Computed values

Formula  Space group  Case  Theory  Atomic volume [Å3/atom]  lab value
V0.25Mo0.75  Im-3m  disordered solid solution  r2SCAN  15.0  -
Fe0.5Zr0.5Pt3  Pm-3m  disordered solid solution  r2SCAN  15.5  -
LaTi0.25Sc0.75O3  Pnma  disordered solid solution  r2SCAN+U  13.1  -
Ba2MnO3  C2/c  -  r2SCAN+U  17.8  Ba2MnO3 (Cc): volume 17.88 Å³/atom (diffraction)
Nb2O7Sr3  I4/mmm  -  r2SCAN  14.0  -
SrW0.5Mo0.5O4  I41/a  disordered solid solution  r2SCAN  14.7  -
Br2CdO2Pb2  C2/m  -  r2SCAN+rVV10  22.9  -
Bi3Cl7Se  P3m1  -  r2SCAN+rVV10  30.7  -
HfP2S6  R3  -  r2SCAN+rVV10  23.2  -
Sn0.738Hf0.262O2  P42/mnm  disordered solid solution  r2SCAN  12.2  -
Gd0.25Y0.75AlO3  Pnma  disordered solid solution  r2SCAN  10.2  -
CrIrBr6  C2  -  r2SCAN+U+rVV10  26.3  -
Mg3Se4Zn  P-43m  -  r2SCAN+rVV10  25.1  -
MnCrB  I4/mcm  disordered solid solution  r2SCAN  9.3  -
LaY7O12  I212121  -  r2SCAN  15.3  -
GdV0.375Ti0.625O3  Pnma  random alloy  r2SCAN+U  11.8  -